Computed values

Formula & Symmetry & System & Method & Remark & Result & experiment \\
\hline
bismuth manganite & C2/c, no. 15 & - & r2SCAN+U fit to orders, Monte Carlo & - & Curie temperature from exchange parameters fitted to energies of magnetic configurations 274 K & Curie temperature = 100 K (roughly, by magnetometry, on a single crystal) \\
Li3TcO5 & Cc, no. 9 & - & DFT (r2SCAN) & - & crystal density 3.28 g/cm^3; energy relative to competing phases 43 meV per atom; cohesive energy 4.68 eV atom⁻¹ & - \\
Ac2Cu2O5 & Pmmm, no. 47 & - & hybrid DFT (HSE06) & - & total magnetic moment per atom 0.0 μB/atom & - \\
RbPtAuSe2 & Cmcm & - & r2SCAN+rVV10 & - & crystal density 7.96 g/cm^3; cohesive energy 3.86 eV atom⁻¹ & - \\
Nd3Pd3Bi4 & P-4m2, no. 115 & - & DFT (r2SCAN) & - & modulus of elasticity in shear 25 GPa; Young's modulus 66 GPa & - \\
tungsten diselenide & C2/m, no. 12 & - & r2SCAN+rVV10 & - & formation enthalpy -0.5 eV atom⁻¹ & WSe2 (P63/mmc): formation enthalpy = -185.3 kJ/mol (298 K) \\
CuUBr4 & C2/m & - & r2SCAN+rVV10 & - & mean atomic volume 31 Å³/atom & - \\
Hg2SiO3(CO3) & Pmc2_1, no. 26 & - & DFT (r2SCAN) & - & mean atomic volume 15 Å³/atom & - \\
ThTaN3 & Pnma & - & DFT (r2SCAN) & - & formation enthalpy -1.7 eV atom⁻¹ & - \\
YbSbO4 & P2/c, no. 13 & - & the free ion's multiplets & - & effective paramagnetic moment μ_eff of the isolated f-electron ion at 300 K 4.5 μB & - \\
TiMoH4 & R-3m, no. 166 & - & DFT (r2SCAN) & - & crystal density 5.78 g/cm^3; energy relative to competing phases 23 meV per atom; cohesive energy 3.53 eV atom⁻¹; density of states at the Fermi level 0.38 per eV per atom & - \\
L12 Fe3Ga & - & - & DFT (r2SCAN) & - & mean atomic volume 12 Å³/atom & volume = 12.45 Å³/atom (diffraction) \\
Sr8Fe3N8 & C2/m & - & DFT-PBE & - & maximum local magnetic moment 2.37 μB; saturation magnetisation μ_0M_s 0.00 T; absolute spin polarisation at the Fermi level 0.0 %; energy of the lowest non-ferromagnetic order relative to the ferromagnetic state -22 meV per magnetic atom & - \\
KMnGaAs2 & I-4m2, no. 119 & double counting: following, kelvin: 600 & PBEsol+DMFT at 600 K, paramagnetic & - & DMFT gap in the paramagnetic phase 0.0 eV; largest PM-state long-lived site magnetic moment along one axis calculated with DMFT 4.5 μB; largest unscreened (instantaneous) local moment along one axis within DMFT 4.58 μB & - \\
Bi2MgTe4 & R-3m & - & r2SCAN+rVV10 & - & formation enthalpy -0.5 eV atom⁻¹ & - \\
NaY2I6 & P312, no. 149 & - & r2SCAN+rVV10 & - & computed E_gap 0.4 eV & - \\
Cs5Cd2Tl11 & Cm, no. 8 & - & r2SCAN+rVV10 & - & total magnetic moment per atom 0.0 μB/atom & - \\
BaZn2Sb2 & Pnma & - & HSEsol & - & mean atomic volume 27 Å³/atom & - \\
RbLi2YF6 & P2_1/m, no. 11 & - & DFT (r2SCAN) & - & formation enthalpy -3.6 eV atom⁻¹ & - \\
Ni3FeO4 & Cmmm, no. 65 & transition: Néel & r2SCAN+U fit to orders, mean field & - & mean-field Néel temperature T_N from energy mapping 455 K & - \\
Ba2SrPb2O7 & Cc & - & DD-r2SCANH with spin-orbit coupling & - & excess of the smallest direct bandgap over the fundamental bandgap at the DD-r2SCANH level 0.00 eV & - \\
NbIrGa & F-43m & - & DFT-PBE & - & mean atomic volume 18 Å³/atom & - \\
tetragonal silver(II) oxide & - & - & DFT (r2SCAN) & - & crystal density 7.65 g/cm^3; energy relative to competing phases -33 meV per atom; cohesive energy 3.01 eV atom⁻¹ & AgO (P21/c): density = 7.5 g/cm³ (298 K) \\
ZrVF6 & Fm-3m, no. 225 & - & DFT-PBE & - & computed minimum direct band gap 1.31 eV & - \\
LiZnNiF6 & Pc, no. 7 & - & r2SCAN+U & the magnetic order is undecided & maximum local magnetic moment 0.96 μB; saturation magnetisation μ_0M_s 0.00 T; energy of the lowest non-ferromagnetic order relative to the ferromagnetic state 0.0 meV per magnetic atom & - \\
Li7B6 & P-6m2, no. 187 & - & DFT-PBE & - & crystal density 1.42 g/cm^3; energy relative to competing phases 79 meV per atom; cohesive energy 3.86 eV atom⁻¹; density of states at the Fermi level 0.15 per eV per atom & - \\
Co-åkermanite (Ca2CoSi2O7) & - & - & r2SCAN+U & - & mean atomic volume 13 Å³/atom & volume = 12.80 Å³/atom (diffraction) \\
LiVF3 & Fddd, no. 70 & - & r2SCAN+rVV10 & - & total magnetic moment per atom 0.0 μB/atom & - \\
CuZnF4 & P2_1/c, no. 14 & - & DFT (r2SCAN) & - & total magnetic moment per atom 0.0 μB/atom & - \\
FeCuBe4 & F-43m, no. 216 & - & DFT (r2SCAN) & - & maximum local magnetic moment 2.53 μB; saturation magnetisation μ_0M_s 0.00 T; absolute spin polarisation at the Fermi level 0.0 %; energy of the lowest non-ferromagnetic order relative to the ferromagnetic state -47 meV per magnetic atom & - \\
Zr2WO7 & P-1 & - & DFT-PBE & - & formation enthalpy -2.9 eV atom⁻¹ & - \\
B2H2S3 & P-1, no. 2 & - & r2SCAN+D4 & - & mean atomic volume 16 Å³/atom & - \\